Simulation summary

| crystal | space group | system | functional | remark | result | observed |
|---|---|---|---|---|---|---|
| Y3In5N8 (yttrium indium nitride) | Cmm2, orthorhombic | ε_biax = -2.4% in the (001) plane | DFT (LDA) | doubtful | hole effective mass mh* harmonically averaged over directions 0.599 m_e | - |
| SnSiO4 | Cmmm | -0.5% uniaxial strain along [001] | GW (G₀W₀@PBE) | - | theoretical minimum vertical band gap 3.724 eV | - |
| HfZrTi2Si8 (hafnium zirconium titanium silicide) | C222, orthorhombic | - | DFT-PBE | - | density of states within about 0.4 eV of the Fermi energy 0.351 states/eV per atom | - |
| rutile germania | P4_2/mnm, tetragonal | [100]–[001] shear strain: +4.5% | PET-MAD-S 1.6 (machine-learned potential) | without LO-TO splitting | highest optical phonon frequency at Γ 844 cm-1 | unstrained GeO2 (rutile, P42/mnm): highest zone-centre phonon 870 cm⁻¹ (single crystal, nonpolarized backscattering Raman) |
| SrCo2 intermetallic | Fd-3m, cubic | at the lattice parameters of SrRh2 | PET-OMat-S (machine-learned potential) | without LO-TO splitting | highest optical phonon frequency at Γ 166 cm-1 | - |
| In4Cl3Br | P4/mmm, tetragonal | - | DFT-PBEsol | doubtful | CBM effective mass 0.13 m_e | - |
| FeSb3 | Im-3 | on the lattice of RhSb3 | SevenNet-0 (machine-learned potential) | - | bulk modulus K 58 GPa | FeSb3 (skutterudite (CoAs3 type), Im-3): bulk modulus 86 GPa (powder, high-pressure XRD) |
| CdCl2-type nickel(II) chloride | - | ε_biax = +1% in the (0001) plane | r2SCAN+rVV10 | - | lowest q = 0 optical phonon frequency ν_opt (minus sign if imaginary) 175.3 cm-1 | - |
| otavite (cadmium carbonate) | - | ε_biax = +0.75% in the (10-10) plane | PET-OMAD-S (machine-learned potential) | - | average volume per atom 11.5 Å^3/atom | unstrained CdCO3 (R-3c): volume 11.39 Å³/atom (diffraction) |
| Li6NCl3 | I4/m, tetragonal | at the lattice parameters of Li6NBr3 | HSE06@PBE | - | theoretical minimum vertical band gap 3.387 eV | - |
| MgAg5Cd4 | P4/mmm | -3% biaxial strain in the (110) plane | TPSS | - | density of states within about 0.2 eV of the Fermi energy 0.244 states/eV per atom | - |
| CoPt3AgCd3 intermetallic | P4mm, tetragonal | - | PET-OMat-S (machine-learned potential) | - | lowest q = 0 optical phonon frequency ν_opt (minus sign if imaginary) 63.06 cm-1 | - |
| Cu3Ni2 intermetallic | P4/mmm, tetragonal | - | SevenNet-0 (machine-learned potential) | - | average volume per atom 11.4 Å^3/atom | - |
| YPb2NbO6 | P4/mmm | - | DFT-r2SCAN | doubtful | hole effective mass mh* harmonically averaged over directions 0.729 m_e | - |
| V3S2Se4 | - | 2D form | DFT (LDA) | - | density of states within about 0.2 eV of the Fermi energy 0.719 states/eV per atom; spin polarization P close to the Fermi level -10.21 %; maximum atom-resolved spin moment 0.474 μ_B | - |
| rutile-type zirconium dioxide | - | under biaxial strain of +3.6% in the (001) plane, other dimensions fixed | GLLB-SC | - | theoretical minimum vertical band gap 6.464 eV | unstrained ZrO2 (monoclinic, P21/c): smallest direct gap 5.3 eV (electron energy loss spectroscopy) |